1. Be$_{4}$Zn$_{2}$Se$_{5}$Te (space group P3m1), (0001) in-plane biaxial strain of +1%: evGW0@r²SCAN calculated direct band gap 3.449 eV
2. Rb$_{3}$NbO$_{4}$ (space group I$\bar{4}$2m), (100) in-plane biaxial strain of +4.5%: r²SCAN calculated direct band gap 3.673 eV
3. Ge2Bi2S5, sheet: HSE06 calculated direct band gap 1.219 eV
4. C$_{7}$H$_{6}$ClN$_{3}$O$_{4}$S$_{2}$ (space group P1), (001) in-plane biaxial strain of +0.5%: DD-r²SCANH calculated direct band gap 6.271 eV
5. Bi3Se3O2 (space group I4/mmm): optB88-vdW calculated direct band gap 0.384 eV
6. InGa$_{2}$Al$_{2}$P$_{5}$ (space group I$\bar{4}$m2), (001) in-plane biaxial strain of -3%: HSE06 calculated direct band gap 2.164 eV
7. In$_{3}$Ga$_{5}$P$_{5}$As$_{3}$ (space group Pmm2): r²SCAN calculated direct band gap 0.981 eV
8. FeIn3 (space group P42/mnm): HSEsol (remark: doubtful: a missing or small moment may come from starting with too little spin, or none) calculated direct band gap 0.889 eV
9. Hf$_{4}$TiSSe$_{9}$ (space group P3m1): HSE06 calculated direct band gap 0.813 eV
10. PBr5 (space group P4/nmm): HSE06+D3(BJ) calculated direct band gap 0.759 eV
11. In$_{3}$Ga$_{4}$AlAs$_{8}$ (space group Pm), +2% (010) biaxial strain, out-of-plane dimension fixed: HSE06 calculated direct band gap 0.404 eV
12. β-KrF$_{2}$, 8 GPa: B1WC calculated direct band gap 4.758 eV
13. InGaS$_{3}$ (space group P6$_{1}$), -4.5% uniaxial strain parallel to [0001]: HSE12s calculated direct band gap 3.397 eV; vs experimental value: unstrained InGaS3 (P61): band gap 2.73 eV (imaging spectroscopic ellipsometry)
14. Sr$_{3}$Bi$_{2}$S$_{6}$ (space group R$\bar{3}$m), same cell size and shape as Sr$_{3}$Bi$_{2}$Se$_{6}$: rev-vdW-DF2 (remark: doubtful: a control may not isolate what it is meant to, or may not be quite as described) calculated direct band gap 1.288 eV
15. HfS$_{3}$ (space group P2$_{1}$/m), -1.5% uniaxial strain parallel to [100]: SCAN0 calculated direct band gap 2.935 eV; vs experimental value: HfS3 (monoclinic ZrSe3-type, P21/m): smallest direct gap 2.3 eV (nanostructure, UV-vis-NIR absorption)
16. Cd$_{4}$SSe$_{2}$Te (space group P$\bar{4}$m2): GGA-PBEsol calculated direct band gap 0.421 eV
17. Rb$_{4}$HgP$_{2}$ (space group R$\bar{3}$m): r²SCAN calculated direct band gap 1.199 eV
18. ZnPb$_{4}$S$_{3}$Se$_{2}$ (space group I4/mmm): GGA-PBEsol calculated direct band gap 0.959 eV
19. Ag$_{2}$ZnSiSe$_{2}$Te$_{2}$ (space group C2): HSE06 calculated direct band gap 1.231 eV
20. KNbO$_{3}$ (space group Pm$\bar{3}$m), -1% uniaxial strain parallel to [001]: GGA-PBEsol calculated direct band gap 2.151 eV
21. Zn7BeSe7Te (space group P3m1): HSE06 calculated direct band gap 1.449 eV
22. In$_{2}$Ga$_{3}$Al$_{2}$P$_{7}$ (space group R3m), +1.5% uniaxial strain parallel to [1$\bar{1}$00]: HSE06 calculated direct band gap 1.869 eV
23. Na$_{2}$TiF$_{6}$ (space group P$\bar{3}$1m): DD-r²SCANH calculated direct band gap 10.67 eV
24. Hf$_{2}$GeSiO$_{8}$ (space group P$\bar{4}$m2), (001) in-plane biaxial strain of +1%: GGA-PBEsol calculated direct band gap 3.185 eV